First-principles data

crystal, space group, case, method, remark, result, observed
triclinic TiSOCl6, P-1, under 1 GPa pressure, rev-vdW-DF2, doubtful, mh* (harmonic average over directions) 2.329 m0, -
SnPbCd2Br4I4, P-1, +2.25% biaxial strain in the (100) plane, rVV10, -, mh* (harmonic average over directions) 1.410 m0; strain energy per atom 3.713 meV per atom; average of the two in-plane principal stresses (tension taken as positive) 0.691 GPa, -
tetragonal Sr2SH2, I4/mmm, -, DFT (PBEsol), doubtful, mh* (harmonic average over directions) 1.272 m0, -
N, Immm, at 3 GPa, DFT-LDA, -, mh* (harmonic average over directions) 2.982 m0, -
tetragonal Be2CuGaTe4 (beryllium copper gallium telluride), I-42m, -, DFT-LDA, -, mh* (harmonic average over directions) 0.228 m0, -
monoclinic GaAl6NAs6, Cm, uniaxial [100] strain of -2.4%, DFT (PBEsol), doubtful, mh* (harmonic average over directions) 0.381 m0, -
trigonal PbP2O6F2, P-3, -, r²SCAN+D3(BJ), doubtful, mh* (harmonic average over directions) 3.879 m0, -
Ge2SeTe, -, "sheet, +3% uniaxial strain along the shortest lattice vector, other dimensions fixed", DFT (PBEsol), doubtful, mh* (harmonic average over directions) 0.201 m0, -
C2H6Hg2O6S2, C2/c, at 6 GPa, rVV10, -, mh* (harmonic average over directions) 1.464 m0, -
cyclohexasulfur (sulfur), -, under 0.5 GPa pressure, HLE17, doubtful, mh* (harmonic average over directions) 3.502 m0, -
triclinic C11H13ClN2O, P-1, -, r²SCAN+D4, doubtful, mh* (harmonic average over directions) 5.492 m0, -
karrooite (magnesium dititanate), -, "(010) biaxial strain, ε = -0.8%", DFT (PBEsol), -, mh* (harmonic average over directions) 1.016 m0; strain energy per atom 1.468 meV per atom; average of the two in-plane principal stresses (tension taken as positive) -2.343 GPa, -
KLi3S2, R-3m, -, vdW-DF-C09, -, mh* (harmonic average over directions) 1.149 m0; Hill shear modulus 16.45 GPa; VRH-averaged elastic modulus E 42.42 GPa; single-crystal elastic constant C11 64.05 GPa; single-crystal elastic constant C12 33.92 GPa, -
monoclinic SnSi3O8, C2, "(001) biaxial strain, ε∥ = +4.5%, ε⊥ = 0", DFT (PBEsol), "doubtful: the cells may differ in a second way, such as a distortion that only some of them made, so their differences needn't come from the stated change", mh* (harmonic average over directions) 3.631 m0; strain energy per atom 2.344 meV per atom, -
tetragonal CsLi2Cl3 (cesium lithium chloride), P-4m2, -, DFT-LDA, -, mh* (harmonic average over directions) 1.545 m0; Hill shear modulus 11.85 GPa; VRH-averaged elastic modulus E 31.19 GPa; single-crystal elastic constant C11 45.79 GPa; single-crystal elastic constant C12 16.31 GPa, -
monoclinic C9H9ClO3, P2_1, under 0.5 GPa pressure, MS0, -, mh* (harmonic average over directions) 2.441 m0, -
tetragonal Rb3TcO4 (rubidium technetium oxide), I-42m, uniaxial [100] strain of -1%, HLE17, doubtful, mh* (harmonic average over directions) 9.235 m0, -
monoclinic C6H8N2O2, P2_1/c, under 8 GPa pressure, DFT-LDA, -, mh* (harmonic average over directions) 1.553 m0, -
PbZrO3, R-3c, +4.5% shear strain between [1-100] and [0001], WC, doubtful, mh* (harmonic average over directions) 0.805 m0, -
LN-type zinc metastannate, -, -, PBEsol+D3(BJ), doubtful, mh* (harmonic average over directions) 2.633 m0, -
CsPbBr3, P4/mbm, +2.4% biaxial strain in the (001) plane, BEEF-vdW, -, mh* (harmonic average over directions) 0.241 m0, "unstrained CsPbBr3 (Pnma): hole mass = 0.24 m_e (single crystal, angle-resolved photoelectron spectroscopy)"
monoclinic MgGaF5 (magnesium gallium fluoride), C2/c, -, DFT (PBEsol), -, mh* (harmonic average over directions) 3.512 m0, -
monoclinic Ag2CaSiSSe3, Cm, -, DFT (PBEsol), -, mh* (harmonic average over directions) 0.571 m0, -
rhombohedral GaAlP2 (gallium aluminum phosphide), R3m, lattice fixed to that of GaAlAs2, revTPSS, -, mh* (harmonic average over directions) 0.241 m0, -
NaScTe2, R-3m, -, TASK, -, mh* (harmonic average over directions) 0.325 m0, -
scheelite-type LuVO4, I41/a, -, r2SCAN meta-GGA, -, mh* (harmonic average over directions) 2.110 m0, -
monoclinic C5Cl2BrI2N, P2_1/c, -, HSE06+D3(BJ), doubtful, mh* (harmonic average over directions) 2.183 m0, -
tetragonal zinc silicate (Zn2SiO4), I-42d, uniaxial [001] strain of -1%, DFT-LDA, doubtful, mh* (harmonic average over directions) 2.961 m0, -
triclinic Ag2CuPO4, P1, uniaxial [001] strain of +1.6%, BEEF-vdW, -, mh* (harmonic average over directions) 2.782 m0, -
orthorhombic Cs4Au2AsP, Amm2, uniaxial [100] strain of -0.8%, r2SCAN meta-GGA, -, mh* (harmonic average over directions) 0.911 m0; strain energy per atom 0.132 meV per atom; uniaxial stress σ (positive in tension) -0.111 GPa, -
monoclinic C3H9ClSn, P2_1/m, under 2 GPa pressure, r²SCAN+D3(BJ), doubtful, mh* (harmonic average over directions) 2.233 m0, -
paraelectric thiourea (CH4N2S), -, uniaxial [001] strain of -1.2%, r2SCAN meta-GGA, -, mh* (harmonic average over directions) 1.384 m0, -